When PrCuO3 (R-3c, no. 167) is calculated with SOGGA, the electronic density of states near the Fermi level (within about 0.2 eV) is 1.596 states/eV per atom, the spin polarization ratio near the Fermi energy is 75.36 % and the largest local spin magnetic moment μ_spin is 1.495 μB. When ordered Mg0.5Zn1.5PbTe3 (P3m1, no. 156) (on the lattice of MgHg2Zn3Te6) is calculated with HSE12s, the calculated E_g^dir is 1.268 eV. We ran PBEsol+SOC on ordered PuSe0.25S0.75 (Pm-3m, no. 221) (+2.4% biaxial strain in the (001) plane, other dimensions held) and found that its magnetic moment per atom is 2.52 μB per atom. We ran vdW-DF-cx on CuCa2GaTe4 (I-42m, no. 121) and found that its direction-averaged hole mass m_h (harmonic mean) is 1.109 m0. We ran PBEsol on Ga2BiSbO8 (Immm, no. 71) and found that its compression modulus is 182 GPa. We ran WC on Ti3Ga (I4/mmm, no. 139) and found that its electronic density of states near the Fermi level (within about 0.2 eV) is 0.956 states/eV per atom and its average Fermi velocity is 2.529 10⁵ m/s. We ran BEEF-vdW on YScAlIn3Te6 (P1, no. 1) (remark: doubtful: it includes the strain energy of another functional's geometry) and found that its relative energy taking the C2 atomic ordering with 40% unlike-species pairs as zero is 10.97 meV atom⁻¹. We ran r2SCAN on La4PtZn2Pd (Pmm2, no. 25) and found that its mean atomic volume is 26.5 Å³ per atom. When Nb11Ta (Cmmm, no. 65) (at 6 GPa) is calculated with PBEsol, the mean atomic volume is 17.0 Å³ per atom. We ran PBEsol on CoPtCuAl5 (P4mm) and found that its mean atomic volume is 13.7 Å³ per atom. When La3Cu4Sn4 (I-43m) (on the lattice of La3Cu4Ga4) is calculated with PBEsol, the calculated VBM–CBM gap is 0.00 eV. When Sc2CrAuC (Cmmm, no. 65) (spins up-up-down) is calculated with PBEsol, the electronic density of states near the Fermi level (within about 0.4 eV) is 0.711 states/eV per atom, the spin polarization ratio near the Fermi energy is -3.04 %, the largest local spin magnetic moment μ_spin is 1.273 μB and the E − E(FM start) is 15.06 meV per Cr atom. We ran HSE06 on LiHg2GaTe4 (I-4, no. 82) and found that its calculated E_g^dir is 1.212 eV. When Bi2S2Se (R-3m, no. 166) is calculated with r2SCAN+D3(BJ), the mean atomic volume is 27.1 Å³ per atom. We ran PET-MAD-S 1.6 (machine-learned potential) on sulvanite (Cu3VS4) and found that its mean atomic volume is 19.7 Å³ per atom. Measurements on Cu3VS4 (P-43m) find a volume of 19.59 Å³/atom (diffraction). When BaTiBi2 (Cmcm, no. 63) is calculated with PBEsol, the mean atomic volume is 32.2 Å³ per atom.